Simulation summary

According to GGA-PBE, EuGe2-type CaSi2 [P-3m1] has an average volume per atom of 21.5 Å³ per atom. In the lab, it shows a volume of 22.25 Å³/atom (diffraction).
At the LAK level, a neutral niobium-on-tantalum antisite defect (site 3 of 3) in NbTa₅N₃ [Cm] (27-atom supercell, referenced to the pure elements) (remark: doubtful: it includes the strain energy of another functional's geometry) shows an E_f of -0.11 eV.
At the PBE+rVV10L level, an isolated sheet of 2H-tungsten ditelluride (number of layers: 3) shows a VBM depth below vacuum of 4.66 eV.
At the GGA-PBE level, a neutral Zr-on-Fe antisite in C15 ZrFe2 [Fd-3m] (24-atom cell, Zr-rich) (remark: doubtful: it includes the strain energy of another functional's geometry) shows an E_f of 1.46 eV.
At the LDA level, an isolated sheet of Pb₃CdO₄ [P4mm] (number of layers: 2) shows a m_e* of 0.45 m_0.
At the GGA-PBEsol level, CSi₂N₄ (010) [P2₁/m] (t_film = 6.9 Å) shows a VBM depth below vacuum of 5.23 eV.
According to GGA-PBEsol, GaIn₂AsP₂ [Cc] has an average volume per atom of 24.3 Å³ per atom.
According to r²SCAN, the (110) surface of YHg [Pm-3m] (13.0 Å film) has a workfunction of 3.64 eV.
At the PBE+rVV10L level, δ-tungsten mononitride (11-20) (t_film = 14.3 Å) shows a density of states within about 0.2 eV of the Fermi energy of 0.524 states/eV per atom.
At the optB86b-vdW level, a neutral missing chlorine atom in potassium tetrachloropalladate (K₂PdCl₄) [P4/mmm] (28-atom supercell, referenced to the pure elements) (remark: doubtful: it includes the strain energy of another functional's geometry) shows an E_f of 2.74 eV.
According to GGA-PBE, In₃Ni₂ (10-10) [P-3m1] (t_film = 3.8 Å) has a workfunction of 4.13 eV.
According to LDA, a neutral Zn vacancy (site 5 of 5) in ZnS [Cm] (30-atom cell) (remark: doubtful) has a total spin moment per cell of 0.449 Bohr magnetons and a largest atomic spin magnetic moment of 0.057 Bohr magnetons.
According to r2SCAN+D3(BJ), niobium at the tungsten position (site 1 of 2) in MoW₂TaS₈ [Pmm2] (25% Nb doping) has a density of states within about 0.4 eV of the Fermi energy of 0.306 states/eV per atom.
At the rev-vdW-DF2 level, Ga substituting for Ge in GeBiSbTe4 [R3m] (1 in 4) shows a substitution energy of -0.13 eV.
At the HSE06@PBE level, Pb₃SSeTe (11-20) [P3m1] (t_film = 6.5 Å) shows a VBM depth below vacuum of 4.79 eV.
At the GGA-PBEsol level, Zn substituting for Na in NaScO2 [R-3m] (under +4.5% of biaxial strain in the (0001) plane, 1 in 7) shows a total spin moment per cell of 0.925 Bohr magnetons and a largest atomic spin magnetic moment of 0.300 Bohr magnetons.
At the GGA-PBEsol level, PdNbSi (001) [Pnma] (t_film = 11.1 Å) shows a workfunction of 4.32 eV.
According to PBE+D3(BJ), the (110) surface of CsKSnCl6 [F-43m] (3.7 Å film) has an electron affinity (EA) of 4.18 eV.
At the HSEsol level, VNb₃O₈ [Immm] shows a magnetic moment of 0.33 Bohr magnetons per atom.
According to LDA, silicon at the gallium position (site 1 of 3) in Ga₃InS₄ [P3m1] (sublattice concentration 1/12) (remark: doubtful) has a total spin moment per cell of 0.000 Bohr magnetons and a largest atomic spin magnetic moment of 0.000 Bohr magnetons.
According to PBE+D3(BJ), the neutral lithium interstitial in MoWSe₂Te₂ [P3m1] (calculated in a cell of 24 atoms) has a largest atomic shift in the host crystal of 0.092 angstrom.
According to GGA-PBEsol, HfNb2 [P-3m1] has an average volume per atom of 18.6 Å³ per atom.
At the r²SCAN level, a neutral Al-on-As antisite (site 3 of 5) in Al8P3As5 [Pm] (32-atom cell) (remark: doubtful) shows a total spin moment per cell of 0.222 Bohr magnetons and a largest atomic spin magnetic moment of 0.021 Bohr magnetons.
At the CHGNet 0.3.0 (machine-learned potential) level, CoPdO₂ delafossite (11-20) (t_film = 5.7 Å) shows a surface energy σ of 0.62 J/m^2.
At the SevenNet-0 (machine-learned potential) level, MgCd2Zn3O6 [R3] shows an average volume per atom of 13.8 Å³ per atom.
At the GGA-PBE level, SnGa (10-10) [P6₃/mmc] (t_film = 3.8 Å) shows an average nearest-neighbour interatomic distance of 2.853 angstrom, a slab thickness between the outermost nuclei of 2.094 angstrom and a shortest interatomic distance of 2.853 angstrom.
At the GGA-PBE level, a sheet of Hf2Zr2Se3S5 shows a VBM depth below vacuum of 5.98 eV.
At the GGA-PBE level, w-boron nitride (11-20) [P6₃mc] (t_film = 8.9 Å) (remark: doubtful: it includes the strain energy of another functional's geometry) shows a surface energy σ of 2.22 J/m^2.
At the MACE-MPA-0+D3(BJ) (machine-learned potential) level, Zn₂Cd₂Te₃Se [R3m] shows a formation energy of -0.38 eV/atom.
At the GGA-PBE level, SiGe (11-20) [P3m1] (8.0 Å film with H-terminated surfaces) shows a VBM depth below vacuum of 4.63 eV.
According to r²SCAN, MnSnO3 [R3c] (remark: doubtful) has a density of states within about 0.4 eV of the Fermi energy of 0.036 states/eV per atom.
According to PBEsol0, Al₄GaPAs₄ (11-20) [R3m] (t_film = 4.0 Å) has a calculated lowest direct band-gap energy E_dir of 3.395 eV.